First-principles data

With HSE06, we obtain for WV4C5 (P3m1) (remark: doubtful: it includes the strain energy of another functional's geometry) a formation energy from the elements of -0.03 eV atom⁻¹. Calculations on YCo2Ge2 (I4/mmm, no. 139) with r2SCAN yield a crystal density of 7.532 g/cm^3, a mean distance to the closest neighbouring atom of 2.463 Å, a lattice constant a of 3.923 Å, a c of 10.08 Å and a mean distance d_avg of the 4 nearest atoms from the Co site of 2.313 Å. Measurements on it find a = 3.97, c = 10.06 Å (ThCr2Si2-type tetragonal, 300 K, powder x-ray diffraction). Calculations on Sc2Au4Cd3 (P-3m1, no. 164) with r2SCAN yield an average volume per atom of 19.2 Å3/atom. With PBEsol, we obtain for ZnTiBr6 (Fm-3m, no. 225) a conduction-band effective mass of 0.36 m_e. Calculations on KLuO2 (P6_3/mmc, no. 194) (at 10 GPa) with DSH yield a calculated Eg^dir of 7.618 eV. With HSE06+BSE, we obtain for LiLuS2 (R-3m, no. 166) (-3% biaxial strain in the (0001) plane) (remark: doubtful) a ground-state direct-exciton binding energy of 0.443 eV, an excitation energy of the lowest-lying bright excitonic state of 3.486 eV and an index of refraction n at a wavelength of 589 nm accounting for electron-hole attraction of 2.687. With r2SCAN, we obtain for Ag2AlGaO4 (R-3m) a second-order elastic constant C33 of 478.8 GPa, a second-order elastic constant C44 of 15.15 GPa and a Poisson's ratio (Hill) of 0.351. With r2SCAN, we obtain for Ag4Cl2IBr (Ama2, no. 40) a conduction-band effective mass of 0.27 m_e. With r2SCAN, we obtain for Ba2ZnCd (Imm2) a crystal density of 5.471 g/cm^3, a mean distance to the closest neighbouring atom of 3.158 Å and a mean distance d_avg of the 2 nearest atoms from the Cd site of 2.723 Å. Calculations on Cu2MnSiS3Se (Cm) (at 2.5 GPa) with LDA yield a maximum local spin moment of 4.073 μB. Calculations on HfCu5Au4 (C2/m) with r2SCAN yield a crystal density of 14.38 g/cm^3, a mean distance to the closest neighbouring atom of 2.698 Å, a lattice constant a of 8.439 Å, a b of 3.943 Å, a c of 8.934 Å and a β (conventional cell) of 94.11 °. Calculations on Sc2VAsO8 (Amm2, no. 38) with G0W0+BSE yield a ground-state direct-exciton binding energy of 1.251 eV, an excitation energy of the lowest-lying bright excitonic state of 4.493 eV, a reflectivity R(λ = 589 nm) of 11.07 % and an index of refraction n for 589 nm light of 1.997. With MS-PBEl, we obtain for EuCo4As3 (P4/mmm) a density of electronic states g(E) within roughly 0.2 eV on either side of the Fermi level of 0.550 states/eV per atom, a spin polarisation near the Fermi level of 25.45 % and a maximum local spin moment of 6.541 μB. With MACE-MPA-0 (machine-learned potential), we obtain for Ni3CoSn3 (Cm, no. 8) a lowest zone-centre optic mode frequency (negative when imaginary) of 67.97 1/cm. Calculations on Mg2Ga2S2Se3 (P-3m1) with r²SCAN+rVV10 yield a conduction-band effective mass of 0.17 m_e. With BEEF-vdW, we obtain for CoAgBi6 (R-3, no. 148) an average volume per atom of 29.4 Å3/atom. Calculations on TaPt3Se6Te2 (P3m1, no. 156) with HSE06+D3(BJ) yield a calculated bandgap energy of 0.00 eV. Calculations on C28H16N2 (C2/c, no. 15) (at 3 GPa) with RS-DDH yield a calculated Eg^dir of 2.686 eV. With r²SCAN+D3(BJ)-ATM, we obtain for C12H16CdN2Se8 (C2/m, no. 12) a calculated Eg^dir of 1.069 eV. With HSE06, we obtain for Sr2Nb2O7 (strontium pyroniobate) (Cmc2_1, no. 36) (-2.4% uniaxial strain along [001], other dimensions held) a calculated Eg^dir of 4.238 eV. In the lab, unstrained Sr2Nb2O7 (layered perovskite, Cmc21) shows a band gap of 3.9 eV. With PBEsol, we obtain for Ba2SiGeTe6 (P1) an average volume per atom of 35.0 Å3/atom. With PET-OMat-S (machine-learned potential), we obtain for Pt6GaGe (I-42m) an average volume per atom of 15.5 Å3/atom. With PBEsol, we obtain for WRuIr2O8 (Cmm2, no. 35) (+3% uniaxial strain along [100]) a density of electronic states g(E) within roughly 0.4 eV on either side of the Fermi level of 0.495 states/eV per atom. With LDA, we obtain for ScNiZnAl (F-43m, no. 216) an average volume per atom of 13.9 Å3/atom.